DFT results

Q: What does PET-OMAD-S (machine-learned potential) give for ordered Na₀.₅Li₀.₅NO₃ [R3̄]?
A: The volume per atom is 11 Å^3/atom.

Task: estimate the PBE+D2 result for MgO (at 1.5 gigapascals).
Answer: volume per atom 9 Å^3/atom
Measurements on MgO (Fm-3m) at ambient pressure find a volume of 9.35 Å³/atom (300 K, diffraction).

Q: What does DFT (PBEsol) give for Mg₂Si [Fm3̄m] (+1.5% axial strain in the [001] direction)?
A: The volume per atom is 21 Å^3/atom.
As measured, unstrained Mg2Si (Fm-3m) has a volume of 21.22 Å³/atom (diffraction).

Task: estimate the PET-OMat-S+D3(BJ) (machine-learned potential) result for GaP.
Answer: volume per atom 20 Å^3/atom
Measurements on it find a volume of 20.24 Å³/atom (diffraction).

Task: estimate the GFN1-xTB (tight binding) result for GaAs (at 2 gigapascals).
Answer: volume per atom 23 Å^3/atom
Experimentally, GaAs (F-43m) at ambient pressure has a volume of 22.59 Å³/atom (diffraction).

Task: estimate the DFT (PBE) result for HfSiO4 [I41/amd].
Answer: volume per atom 11 Å^3/atom
When it is measured, the volume is 10.73 Å³/atom (diffraction).

Task: estimate the DFT (PBEsol) result for trigonal Mg₃Sb₂.
Answer: volume per atom 26 Å^3/atom
In the lab, Mg3Sb2 (P-3m1) shows a volume of 26.18 Å³/atom (diffraction).

Q: What does PET-MAD-S 1.6 (machine-learned potential) give for CdAs₂ [I4₁22] (at 0.5 gigapascals)?
A: The volume per atom is 25 Å^3/atom.

Task: estimate the PET-MAD-S 1.6 (machine-learned potential) result for hexagonal La₂O₃ (at 2.5 gigapascals).
Answer: volume per atom 16 Å^3/atom
Measurements on La2O3 (Ia-3) at ambient pressure find a volume of 18.62 Å³/atom (diffraction).

Q: What does PET-OMat-S (machine-learned potential) give for C15 ZrZn2 [Fd-3m]?
A: The volume per atom is 17 Å^3/atom.
In the lab, it shows a volume of 16.86 Å³/atom (diffraction).

Task: estimate the optB88-vdW result for LaAgSb₂ [P4/nmm].
Answer: volume per atom 28 Å^3/atom

Q: What does rev-vdW-DF2 give for BN [P6̄m2] (-1% equibiaxial strain in (0001))?
A: The volume per atom is 9 Å^3/atom.
In experiments on unstrained BN (F-43m), the volume is 5.91 Å³/atom (diffraction).